DFT results

Measurements on SiC (α, P63mc) find a shear modulus of 171 GPa and a Young's modulus of 430 GPa (ceramic, extrapolated to zero porosity). According to PET-OMAD-S (machine-learned potential), 2H-carborundum (from an initial WZ structure) has an isotropic shear modulus μ (Hill approximation) of 186.2 GPa, an E$_{VRH}$ of 432.3 GPa, a C$_{11}$ of 490.2 GPa, a C$_{12}$ of 112.8 GPa, a C$_{13}$ of 39.13 GPa and a C$_{33}$ of 551.2 GPa.
Experiment gives WB2 (P6/mmm) a volume of 8.03 Å³/atom (diffraction). According to BLYP, AlB2-type tungsten diboride has an average volume per atom of 9.2 Å^3/atom.
At the MACE-MPA-0 (machine-learned potential) level, Co$_3$Fe$_2$Pt (Cmmm, no. 65) (uniaxially strained by -1% along [001]) shows an average volume per atom of 12.4 Å^3/atom.
At the SevenNet-0+D3(BJ) (machine-learned potential) level, Cu$_2$O (red copper oxide) (Pn$\bar{3}$m, no. 224) ((111) in-plane biaxial strain of +1.2%) shows a strain energy of -0.855 meV/atom and a mean in-plane stress σ$_∥$ (positive = tensile) of -0.829 GPa.
At the LDA (VWN) level, SbScSe$_2$Te (R3m, no. 160) shows a calculated E$_g$ (direct) of 0.605 eV.
Experiment gives InTe (Fm-3m) a volume of 29.22 Å³/atom (diffraction). According to PBE+D3(BJ), InTe (R3m) has an average volume per atom of 35.3 Å^3/atom.
At the DFT-PBE level, NiPdPt$_2$ (Pmmm, no. 47) (uniaxially strained by -1.2% along [010]) shows a density of states within about 0.2 eV of the Fermi energy of 1.556 states/eV per atom, an average band velocity magnitude at E$_F$ of 2.717 10⁵ m/s, a spin polarization near E$_F$ of -37.73 %, a highest spin moment of any atom of 0.861 μ_B, a strain energy of 0.809 meV/atom and an applied uniaxial stress (σ > 0 for tension) of -1.339 GPa.
When MgGeN2 (Pna21) is measured, the density is 4.41 g/cm³ (X-ray density, X-ray powder diffraction). According to DFT-PBE, MgGeN2 (P21/c) has a D$_{calc}$ of 4.057 g/cc, an average nearest-neighbor distance of 1.929 Å, a length of lattice vector a of 5.591 Å, a unit-cell parameter b of 6.560 Å, a cell length c of 5.581 Å and a conventional-cell β of 91.96 deg.